First-principles data

Q: What does DFT (PBEsol) give for CuTe (space group Fm-3m)?
A: The E<sub>f</sub> is 0.0 eV/atom.
When CuTe (Pmmn) is measured, the formation enthalpy is -23.6 kJ/mol (powder, 298 K, emf).

Task: estimate the DFT (PBE) result for a sheet of GeBiSbTe4 (+2% uniaxial strain in its plane, at right angles to a shortest lattice vector).
Answer: total energy per atom referenced to zero strain 2.048 meV atom⁻¹ and σ<sub>2D</sub> (uniaxial, tensile positive) 1.521 N/m

Q: What does DFT (PBE) give for an atomically thin sheet of TlI?
A: The electron band mass is 0.29 m0.

Task: estimate the DFT (PBEsol) result for BaMnSTe (space group Pmm2).
Answer: calculated density 5.211 g/cm³, average distance from each atom to its closest neighbor 2.656 Å, a-axis length 4.397 Å, cell length b 5.286 Å, length of lattice vector c 9.651 Å and average distance from the Mn site to its 5 nearest neighbors 2.611 Å